B2 LiCl; PBE; ⟨ε∞⟩ 3.103; static refractive index n(0) averaged over directions 1.762; birefringence (ne − no) 0.000; vs experimental value: LiCl (Fm-3m): electronic permittivity 2.78; LiCl (rocksalt, Fm-3m): refractive index 1.66 (single crystal)
Ga2AlAs3 (Imm2); PBEsol (remark: doubtful); ⟨ε∞⟩ 12.51; static refractive index n(0) averaged over directions 3.538
ordered Hf0.5Zr0.5O2 (P-4m2); PBEsol; ⟨ε∞⟩ 5.268
w-BN, uniaxially strained by +3% along [11-20]; PBE; ⟨ε∞⟩ 4.630; vs experimental value: unstrained BN (zincblende, F-43m): electronic permittivity 4.5
TiSn3O8 (I-42m); r²SCAN; ⟨ε∞⟩ 5.128; static refractive index n(0) averaged over directions 2.264; birefringence (ne − no) -0.100
HfSe2 (P2_1/c), +1% equibiaxial strain in (100); PBE (remark: doubtful); ⟨ε∞⟩ 13.26; static refractive index n(0) averaged over directions 3.642; vs experimental value: unstrained HfSe2 (CdI2 type, P-3m1): electronic permittivity 8.05 (in the basal plane, 298 K, infrared reflectance); unstrained HfSe2 (P-3m1): refractive index 2.84
CuAgI2 (P-4m2); PBEsol (remark: doubtful); ⟨ε∞⟩ 6.238
GaBPSb (R3m); PBE (remark: doubtful); ⟨ε∞⟩ 12.06; static refractive index n(0) averaged over directions 3.473
beta-Si3N4 (P63/m); PBE+D3; ⟨ε∞⟩ 4.244; vs experimental value: electronic permittivity 4
PbCdSSe (P6_3mc), uniaxially strained by -1.5% along [0001]; PBE (remark: doubtful); ⟨ε∞⟩ 8.387; static refractive index n(0) averaged over directions 2.896
RbGeBrI2 (Cm); PBEsol (remark: doubtful); ⟨ε∞⟩ 5.455; static refractive index n(0) averaged over directions 2.336
TlCl (Fm-3m), under +2.25% shear between [110] and [001]; PBE; ⟨ε∞⟩ 4.082; lowest zone-center optical phonon frequency (negative if imaginary) 62.29 cm-1; vs experimental value: unstrained TlCl (Pm-3m): electronic permittivity 5.1 (table mostly at 300 K)
BaCd2P2 (P-3m1), -2.4% equibiaxial strain in (0001); PBE (remark: doubtful); ⟨ε∞⟩ 12.01; static refractive index n(0) averaged over directions 3.465
ordered Sc0.25In0.5Al0.25N (P4mm); PBE (remark: doubtful); ⟨ε∞⟩ 9.548
ordered AlTe0.5Se0.5 (R3m); PBE+D3(BJ) (remark: doubtful); ⟨ε∞⟩ 7.768; static refractive index n(0) averaged over directions 2.787
NaCl-type RbI; PBE; ⟨ε∞⟩ 2.708; static refractive index n(0) averaged over directions 1.646; birefringence (ne − no) 0.000; vs experimental value: electronic permittivity 2.6 (square of refractive index), refractive index 1.61 (at 10600 nm)
ordered CdCl1.5Br0.5 (P-6m2); PBEsol (remark: doubtful); ⟨ε∞⟩ 3.764
HfO2 (P3_121); r2SCAN+D3(BJ)-ATM; ⟨ε∞⟩ 2.574; static refractive index n(0) averaged over directions 1.604; birefringence (ne − no) 0.019; vs experimental value: HfO2 (phase not stated): electronic permittivity 4 (refractive index squared), refractive index 1.95 (infrared)
RbAgSe (F-43m); r²SCAN (remark: doubtful); ⟨ε∞⟩ 6.260
wurtzite AlN, uniaxially strained by +1.6% along [11-20]; PBE; ⟨ε∞⟩ 4.538; vs experimental value: unstrained AlN (P63mc): electronic permittivity 4.6
ZrSiC2 (P6_3mc); PBE (remark: doubtful); ⟨ε∞⟩ 15.43; static refractive index n(0) averaged over directions 3.928
cubic AlSb; PBE (remark: doubtful); ⟨ε∞⟩ 11.97; static refractive index n(0) averaged over directions 3.460; vs experimental value: electronic permittivity 10.2 (optical dielectric constant), refractive index 3.4 (approximate)
MgS (F-43m); PBEsol; ⟨ε∞⟩ 4.117; static refractive index n(0) averaged over directions 2.029; birefringence (ne − no) 0.000; vs experimental value: MgS (Fm-3m): refractive index 2.268 (at 589 nm, 298 K); MgS (rock salt, Fm-3m): electronic permittivity 5.1
InBN2 (R-3m); PBE (remark: doubtful); ⟨ε∞⟩ 15.74; static refractive index n(0) averaged over directions 3.967